Calculated properties

compound  symmetry  system  method  remark  result  experiment
zinc-blende CdS  F4̄3m, cubic  -  PBE  -  calculated energy band gap 1.03 eV  band gap = 2.5 eV
ScAl₂N₃  I4̄m2, tetragonal  -  PBEsol on HSE06 bands+SOC  -  direction-averaged μ_e at 300 K 459.3 cm² V⁻¹ s⁻¹; ab-plane electron mobility μ_e at T = 300 K 474.8 cm² V⁻¹ s⁻¹; electron mobility parallel to c at 300 K 428.3 cm² V⁻¹ s⁻¹; μ_e along the stress axis at 300 K 474.8 cm² V⁻¹ s⁻¹; average μ_e perpendicular to the stress direction at T = 300 K 451.5 cm² V⁻¹ s⁻¹; 300 K hole mobility μ_p, avg. over crystal directions 21.32 cm² V⁻¹ s⁻¹  -
Ga2AlPAs2  I-4m2  -  rSCAN  -  V/N 22.1 Å³ per atom  -
4H-ZnS  P6₃mc, hexagonal  started as P63mc  HSE03  -  calculated smallest direct gap 3.285 eV  band gap = 3.85 eV (4H)
tetragonal GeO₂  -  +3% biaxial strain in the (001) plane  rigid-ion Morse (force field)  -  energy difference ΔE with respect to the unstrained lattice 23.35 meV per atom; mean biaxial stress (tension positive) 12.19 GPa  -
Na₂HgO₂  I4/mmm, tetragonal  -3% biaxial strain in the (001) plane  PBE+D3  doubtful  reciprocal of the direction-averaged inverse hole effective mass 1.866 mₑ  -
Nb3In  Pm-3n  -  PBEsol  -  mean density of states in a window of roughly ±0.2 eV centred on E_F 1.561 states/eV per atom  -
BaH₂  Fm3̄m, cubic  -  PBEsol  doubtful  V/N 20.4 Å³ per atom  BaH2 (Pnma): volume = 18.54 Å³/atom (diffraction)
AlB3N4  P-4m2  -  PBEsol on HSE06 bands+SOC  -  basal-plane μ_p at 300 K 56.38 cm² V⁻¹ s⁻¹; hole mobility parallel to c at T = 300 K 44.76 cm² V⁻¹ s⁻¹; in-plane averaged hole mobility μ_h (strained plane, T = 300 K) 50.57 cm² V⁻¹ s⁻¹; μ_h (300 K, perpendicular to the strained plane) 56.38 cm² V⁻¹ s⁻¹  -
Al₃PAs₂  P3m1, trigonal  +1% biaxial strain in the (10-10) plane  PET-OMat-S+D3(BJ) (machine-learned potential)  -  energy difference ΔE with respect to the unstrained lattice 2.062 meV per atom; mean biaxial stress (tension positive) 1.496 GPa  -
YAlN2  P3m1  -1.5% biaxial strain in the (0001) plane  r2SCAN  -  calculated smallest direct gap 3.134 eV  -
A15 V₃Co  -  on the lattice of V3Ir  r2SCAN  without LO-TO splitting  highest optical phonon frequency at Γ 323 1/cm  -
MgAl₂O₄ spinel  Fd3̄m, cubic  -  PBEsol  -  V/N 9.5 Å³ per atom  volume = 9.87 Å³/atom (diffraction)
zinc-blende ZnO  -  -1% biaxial strain in the (111) plane  PBEsol  -  polycrystalline longitudinal sound velocity 5.930 km s⁻¹; transverse wave speed c_T in a polycrystalline solid 2.545 km s⁻¹; Debye temperature from elastic wave velocities 377.6 K  unstrained ZnO (P63mc): longitudinal speed of sound = 5.96 km/s (Voigt-Reuss-Hill average of measured elastic constants); unstrained ZnO (wurtzite, P63mc): Debye temperature = 400 K (300 K); unstrained ZnO (zincite, P63mc): transverse speed of sound = 2.95 km/s
BaAlSi  P6̄m2, hexagonal  -  r2SCAN  -  mean density of states in a window of roughly ±0.2 eV centred on E_F 0.477 states/eV per atom; average Fermi velocity 4.734 10⁵ m/s; isotropic shear modulus μ (Hill approximation) 40.34 GPa; Young's modulus E in the Hill approximation 95.93 GPa; stiffness matrix element C11 121.8 GPa; stiffness matrix element C12 31.47 GPa  -
ZrTaC₂  P4/mmm, tetragonal  1 + 1 superlattice  PBE  -  mean density of states in a window of roughly ±0.4 eV centred on E_F 0.281 states/eV per atom  -
TiO₂(B)  -  -  LDA  doubtful: it includes the strain energy of another functional's geometry  ΔE_f -3.38 eV atom⁻¹  TiO2 (phase not stated): formation enthalpy = -938.7 kJ/mol (298 K)
Pb2MgS2Se  P-3m1  -  LDA  -  ΔE_f -0.84 eV atom⁻¹  -
BeZnS2  P-4m2  -3.6% uniaxial strain along [100]  PBEsol  -  reciprocal of the direction-averaged inverse hole effective mass 0.434 mₑ; energy difference ΔE with respect to the unstrained lattice 9.015 meV per atom; uniaxial stress (+ tensile, − compressive) -4.786 GPa  -
CaCuO₂  P4/mmm, tetragonal  -  PBEsol  -  cell length a 3.817 Å; cell parameter along the c axis 3.148 Å; theoretical density 4.909 g/cm3; ⟨d_NN⟩ 2.050 Å; shortest bond length from O to its first coordination sphere 1.909 Å; maximum first-shell O–neighbour separation r_max 1.909 Å  a = 3.853, c = 3.177 Å (powder)
Li₂PtAl  F4̄3m, cubic  -  PBEsol  -  mean density of states in a window of roughly ±0.2 eV centred on E_F 0.338 states/eV per atom; average Fermi velocity 8.659 10⁵ m/s; isotropic shear modulus μ (Hill approximation) 41.08 GPa; Young's modulus E in the Hill approximation 107.2 GPa; stiffness matrix element C11 118.5 GPa; stiffness matrix element C12 78.42 GPa  -
CdZnS₂  P4̄m2, tetragonal  -  LDA  -  V/N 21.4 Å³ per atom  -
Li4BrCl3  Pm-3m  -  HSE06@PBE  -  calculated energy band gap 7.38 eV  -
MgZn₂O₃  I4̄m2, tetragonal  +1% biaxial strain in the (100) plane  PBEsol  -  lowest zone-center optical phonon frequency (negative if imaginary) 114.5 1/cm; average lattice thermal conductivity at 300 K 30.32 W m⁻¹ K⁻¹; lattice thermal conductivity perpendicular to the c axis at 300 K 33.40 W m⁻¹ K⁻¹; lattice thermal conductivity (κ_xx + κ_yy + κ_zz)/3 at 300 K with one isotope per element 32.50 W m⁻¹ K⁻¹  -
rock-salt ZrC  Fm-3m  -1.5% uniaxial strain along [110]  PBE  -  V/N 13.1 Å³ per atom  unstrained ZrC (Fm-3m): volume = 12.98 Å³/atom (298 K, diffraction)
rock-salt ScSb  -  at 3 GPa  r2SCAN  -  electron-phonon coupling strength λ 0.094; electron mean free path λ (300 K) 32.81 nm  -
TiTaNbAl₅  P4/mmm, tetragonal  -  r2SCAN  -  mean density of states in a window of roughly ±0.2 eV centred on E_F 0.312 states/eV per atom  -
alpha-Ca  -  +1.5% shear strain between [001] and [110]  PBEsol  doubtful  electron-phonon coupling strength λ 0.144  -
hexagonal GaN  -  +1.5% biaxial strain in the (0001) plane  PBE  -  V/N 12.4 Å³ per atom  unstrained GaN (P63mc): volume = 11.52 Å³/atom (diffraction)
GaB₂N₂P  I4̄m2, tetragonal  -  PBEsol  doubtful  effective mass of electrons 0.40 mₑ  -
Nb2HfC  P63/mmc  -  PBEsol  -  theoretical density 9.909 g/cm3; ⟨d_NN⟩ 2.411 Å; cell length a 3.107 Å; cell parameter along the c axis 15.09 Å; mean distance between the hafnium site and the 12 closest atoms 3.106 Å  -
MoSi2-type Ti₂Pd  -  +0.75% biaxial strain in the (001) plane  revPBE  -  mean density of states in a window of roughly ±0.2 eV centred on E_F 0.672 states/eV per atom; average Fermi velocity 3.955 10⁵ m/s; energy difference ΔE with respect to the unstrained lattice 0.866 meV per atom; mean biaxial stress (tension positive) 1.221 GPa  -